{"compound": "IrCu11", "space_group": "P-62m", "system": "+3% biaxial strain in the (11-20) plane", "method": "DFT-r2SCAN", "lattice constant a [angstrom]": 4.492, "cell length c [angstrom]": 8.620, "mass per unit volume [g/cm³]": 10.14, "avg. NN distance r_NN [angstrom]": 2.509, "minimum distance from Ir to its nearest neighbors [angstrom]": 2.525, "maximum distance from Ir to its first-shell neighbors [angstrom]": 2.651}
{"compound": "IrGe2", "space_group": "No. 12", "method": "DFT-r2SCAN", "lattice constant a [angstrom]": 8.586, "lattice parameter b [angstrom]": 3.575, "cell length c [angstrom]": 7.449, "mass per unit volume [g/cm³]": 11.36, "avg. NN distance r_NN [angstrom]": 2.493, "conventional-cell β [°]": 120.4}
{"compound": "A-type Lu2O3", "space_group": "P-3m1", "method": "DFT-PBEsol", "theoretical band gap [eV]": 3.76, "experiment": "Lu2O3 (Ia-3): band gap 5.79 eV (optical spectra)"}
{"compound": "Cu2CdSiTe4", "space_group": "No. 40", "method": "TM", "m_h* (harmonic average over directions) [mₑ]": 0.198, "median energy of optical excitations [eV]": 3.257}
{"compound": "Cs2Hg2Te3", "space_group": "No. 12", "method": "DFT-PBEsol", "softest optical mode frequency at q = 0 (negative if unstable) [1/cm]": -32.61}
{"compound": "inverse trirutile Cr2TeO6", "system": "spins alternating (100) planes", "method": "DFT-r2SCAN", "cell volume per atom [Å³ per atom]": 10.4, "experiment": "Cr2TeO6 (P42/mnm): volume 10.35 Å³/atom (diffraction)"}
{"compound": "MgHg7S5Se3", "space_group": "No. 156", "method": "DFT-PBEsol", "E_f [eV/atom]": -0.31}
{"compound": "MnNiTe2O8", "space_group": "No. 164", "method": "HSE12s", "remark": "doubtful: the run may have ended in a false, metastable or unconverged electronic or spin state", "net spin moment [μ_B/atom]": 0.25}
{"compound": "MoMnCu6", "space_group": "No. 187", "method": "DFT-PBEsol", "remark": "not the ground state", "cell volume per atom [Å³ per atom]": 12.3}
{"compound": "Ba2YAgO4", "space_group": "No. 123", "system": "at 20 GPa", "method": "DFT-PBEsol", "theoretical band gap [eV]": 1.13}
{"compound": "CuH3NBr", "space_group": "P21", "method": "DD-PBE0", "theoretical band gap [eV]": 3.59}
{"compound": "Nb12WO33", "space_group": "C2", "system": "+0.5% biaxial strain in the (100) plane", "method": "DFT-r2SCAN", "strain energy per atom [meV/atom]": 0.559, "avg. in-plane stress (+ = tension) [GPa]": 1.264}
{"compound": "NbS", "space_group": "No. 187", "system": "+2% biaxial strain in the (10-10) plane, other dimensions held", "method": "DFT-r2SCAN", "density of states N(E) averaged over approximately E_F ± 0.2 eV [states/eV per atom]": 0.644, "avg. Fermi velocity v_F [10⁵ m/s]": 5.541, "strain energy per atom [meV/atom]": 17.40, "avg. in-plane stress (+ = tension) [GPa]": 8.420}
{"compound": "K2LiScBr6", "space_group": "No. 87", "system": "+1.5% biaxial strain in the (001) plane, other dimensions held", "method": "DFT-r2SCAN", "strain energy per atom [meV/atom]": 1.742, "avg. in-plane stress (+ = tension) [GPa]": 0.640}
{"compound": "Zr4AgC2Bi", "space_group": "No. 187", "method": "SOGGA", "density of states N(E) averaged over approximately E_F ± 0.2 eV [states/eV per atom]": 0.621}
{"compound": "Hg2Mg3S4Se", "space_group": "No. 160", "system": "+4.5% shear strain between [11-20] and [0001]", "method": "SCAN+rVV10", "electron effective mass m* [mₑ]": 0.14}
{"compound": "Hf3Nb3Ru4Ir2", "space_group": "No. 123", "system": "on the lattice of Hf3Zr3Ru4Ir2", "method": "DFT-r2SCAN", "avg. NN distance r_NN [angstrom]": 2.815, "average distance from the Nb site to its 8 nearest neighbors [angstrom]": 2.820}
{"compound": "LuNiGa5", "space_group": "No. 123", "system": "+4.5% biaxial strain in the (001) plane, other dimensions held", "method": "DFT-HSE06", "theoretical band gap [eV]": 0.00}
{"compound": "ZrNi2Si2", "space_group": "I4/mmm", "system": "+2% biaxial strain in the (001) plane, other dimensions held", "method": "TM", "density of states N(E) averaged over approximately E_F ± 0.2 eV [states/eV per atom]": 0.571, "strain energy per atom [meV/atom]": 12.01, "avg. in-plane stress (+ = tension) [GPa]": 7.399}
{"compound": "Sc3PtGa5", "space_group": "P-62m", "method": "MACE-MPA-0 (machine-learned potential)", "remark": "without LO-TO splitting", "highest-frequency Γ mode without LO–TO splitting [1/cm]": 220}
{"compound": "InAl5PSb5", "space_group": "No. 156", "method": "DFT-HSE06", "theoretical minimum direct band gap [eV]": 0.393}
{"compound": "C10H2F4O2Te", "space_group": "No. 2", "method": "OFR2", "electron effective mass m* [mₑ]": 1.13}
{"compound": "Sr2Pt3AuGa4", "space_group": "No. 115", "system": "+2% biaxial strain in the (001) plane, other dimensions held", "method": "optB86b-vdW", "density of states N(E) averaged over approximately E_F ± 0.2 eV [states/eV per atom]": 0.494}
{"compound": "Ca2Pd2Sn3Pb", "space_group": "No. 8", "method": "DFT-r2SCAN", "average distance from the Pb site to its 7 nearest neighbors [angstrom]": 3.098}